When CuNiCo (C2, no. 5) ((010) in-plane biaxial strain of -3%) is calculated with AM05, the magnetization M is 0.70 μ_B/atom.
When AlGa₅P₄As₂ (Cm, no. 8) is calculated with DFT-r2SCAN (remark: doubtful: it includes the strain energy of another functional's geometry), the formation energy from the elements is -0.52 eV atom⁻¹.
We ran LDA (VWN) on ZrSn4S10 (P-3m1) (+0.8% biaxial strain in the (0001) plane) and found that its theoretical E_g^dir is 1.329 eV.
We ran BLYP on MgZnGa4O8 (F-43m) (on the lattice of MgZnIn4O8) and found that its theoretical band gap E_g is 1.55 eV. Experiment gives unstrained MgZnGa4O8 (alloy, Fd-3m) a band gap of 4.75 eV (optical absorption).
We ran DFT (LDA) on wurtz-stannite SnCdLi₂S₄ and found that its electron effective mass m* is 0.25 mₑ.
We ran DFT (LDA) on Li₂Na₂SSe (R3m, no. 160) and found that its bulk modulus B is 36 GPa.
When Zn₃SeTe₂ (P3̄m1, no. 164) is calculated with MACE-MPA-0 (machine-learned potential), the volume per atom is 22.3 Å3/atom.
When Hf3ZrO8 (Cmmm) is calculated with optB88-vdW, the theoretical E_g^dir is 3.528 eV.